{"formula": "Si₅C₂Ge₃", "sg": "Cm", "xc": "SOGGA", "cell volume per atom [A^3/atom]": 15.8}
{"formula": "NaCd2AlS4", "sg": "I-42m", "xc": "hybrid DFT (HSE06)", "cell volume per atom [A^3/atom]": 24.2}
{"formula": "infinite-layer CaCuO₂", "case": "-1% strain applied along the [100] axis", "xc": "MS-PBEl", "cell volume per atom [A^3/atom]": 12.1}
{"formula": "K₂TiF₆", "sg": "Fm3̄m", "xc": "DFT (LDA)", "cell volume per atom [A^3/atom]": 13.9, "experiment": "K2TiF6 (P-3m1): volume = 14.63 Å³/atom (diffraction)"}
{"formula": "Rb₂InBiI₆", "sg": "R3̄", "case": "(112̄0) in-plane biaxial strain of -2.4%", "xc": "PET-MAD-S 1.6 (machine-learned potential)", "cell volume per atom [A^3/atom]": 46.3}
{"formula": "MgAg₂SiSe₄", "sg": "Pmn2₁", "xc": "DFT-PBEsol", "cell volume per atom [A^3/atom]": 24.4}
{"formula": "Cs₃RbPb₄Br₁₂", "sg": "Pm", "xc": "DFT (r2SCAN)", "cell volume per atom [A^3/atom]": 37.9}
{"formula": "NbIn₂", "sg": "P4/mmm", "xc": "vdW-DF-C09", "cell volume per atom [A^3/atom]": 21.4}